formula & symmetry & case & theory & remark & result & measured \\
\hline
Ca₂Ni₃O₈ & C2/m, No. 12 & - & r²SCAN+U & - & calculated E_gap 1.15 eV & - \\
cubic BaSnO3 & Pm-3m & - & r2SCAN & - & r2SCAN electronic dielectric constant 4.35 & electronic permittivity = 4.3 (cubic perovskite, single crystal, 300 K, spectroscopic ellipsometry) \\
Dy4NiHg & F-43m & - & r2SCAN & 4f moments left out & magnetization M 0.00 μ_B/atom & - \\
Mn₆Si₂B & P6̄2m, No. 189 & - & PBEsol & - & bulk modulus B_0 190 GPa & - \\
AgAl₅S₈ & F4̄3m, No. 216 & - & r2SCAN & - & formation enthalpy -1.12 eV/atom & - \\
LiCa₂Si₂ & P4/mbm, No. 127 & - & r2SCAN & - & bulk modulus B_0 43 GPa & - \\
CuCd₂GaTe₄ & I4̄, No. 82 & - & r2SCAN & - & ρ 5.81 g/cm^3; decomposition energy (negative if stable) 13 meV per atom; cohesion energy 2.69 eV/atom & - \\
NbNi₃ & Pmmn, No. 59 & - & r2SCAN & - & ρ 9.28 g/cm^3; decomposition energy (negative if stable) -79 meV per atom; cohesion energy 5.38 eV/atom; Fermi-level density of states 0.63 per eV per atom & - \\
BaSiTe3 & P-1 & (110) surface & r²SCAN+rVV10 & - & surface energy 0.27 J m⁻² & - \\
Ag₂Ga₂Te₃S & C2, No. 5 & - & DD-RSH-CAM with spin-orbit coupling & - & calculated E_gap 1.51 eV & - \\
MgSnN₂ & Pna2₁, No. 33 & - & r2SCAN & - & shear elastic modulus 67 GPa; modulus of elasticity 171 GPa & - \\
CsBa₂Ga₂F₁₁ & I4/mmm, No. 139 & - & GW (G0W0 from HSE06) & - & calculated E_gap 11.41 eV & - \\
spinel ZnFe₂O₄ & Fd3̄m, No. 227 & - & r²SCAN+U & - & bulk modulus B_0 184 GPa & bulk modulus = 182.4 GPa (franklinite, single crystal, adiabatic, synthetic crystal, ultrasonic) \\
ZrOTe & P4/nmm, No. 129 & - & diffusion Monte Carlo on cohesion (with LDA's fixed nodes) & - & DMC atomization energy per atom 6.149 eV/atom & - \\
MgPt2Si2 & P21/m & (301) surface & r2SCAN & - & workfunction 4.72 eV & - \\
Cs₂AsTe₃ & P2₁/c, No. 14 & - & HSE06 & - & magnetization M 0.00 μ_B/atom & - \\
Ni₂TiO₄ & Fd3̄m, No. 227 & (110) surface & r²SCAN+U & - & surface energy 1.69 J m⁻² & - \\
Ga₂GeSe & I4̄2d, No. 122 & - & the RPA on the bulk modulus (on r²SCAN's orbitals) & - & bulk modulus in the random-phase approximation 70 GPa & - \\
ScVO₃ & Ibca, No. 73 & - & r²SCAN+U+rVV10 & - & bulk modulus B_0 199 GPa & - \\
Rb₃AuPb₄ & Pmmn, No. 59 & - & r²SCAN+rVV10 & - & magnetization M 0.00 μ_B/atom & - \\
CaTi₃O₇ & Pnma, No. 62 & - & r²SCAN+U & - & volume per atom 13.3 A^3/atom & - \\
FeSi-type MnSi & - & - & r2SCAN & - & bulk modulus B_0 189 GPa & bulk modulus = 167 GPa (X-ray diffraction in a diamond anvil cell) \\
Bi₂O₂(SO₄) & C2/c, No. 15 & (201̄) surface & r2SCAN & - & surface energy 0.48 J m⁻² & - \\
Rb₂PtTe₂ & Immm, No. 71 & - & r²SCAN+rVV10, harmonic & - & lowest zone-center optical phonon frequency from r2SCAN (imaginary modes shown as negative) 42 cm-1; highest optical phonon frequency at the Gamma point calculated with r2SCAN without LO/TO splitting 181 cm-1; lowest cell-doubling phonon frequency (r2SCAN, negative if imaginary) 9 cm-1; max. imag. phonon freq. (r2SCAN, listed as negative, 0 if none) 0 cm-1; highest phonon frequency calculated with r2SCAN 185 cm-1; r²SCAN mean phonon frequency 94 cm-1 & - \\
La₃Mn₂S₆Br & P2₁, No. 4 & - & r2SCAN & - & calculated E_gap 1.83 eV & - \\
Ga₂Se₅ & C2/m, No. 12 & - & vdW-DF3-opt2 & - & formation enthalpy -0.38 eV/atom & - \\
ordered Mg₀.₂₅Zn₀.₇₅S & I4̄2m, No. 121 & - & HSEsol & - & volume per atom 20.0 A^3/atom & - \\
Rh2CoSn & I4/mmm & (112) surface & r2SCAN & - & workfunction 4.72 eV & - \\
ScPd₂B & P6₂22, No. 180 & - & r2SCAN & - & magnetization M 0.00 μ_B/atom & - \\
BaB4O7 & Pnma & - & HSE06 & - & calculated E_g^dir 8.54 eV & - \\
LiFe₆Ge₄ & R3̄m, No. 166 & - & r2SCAN & - & bulk modulus B_0 125 GPa & - \\
NbMnGe & P-62m & - & r2SCAN & - & volume per atom 15.4 A^3/atom & volume = 14.94 Å³/atom (diffraction) \\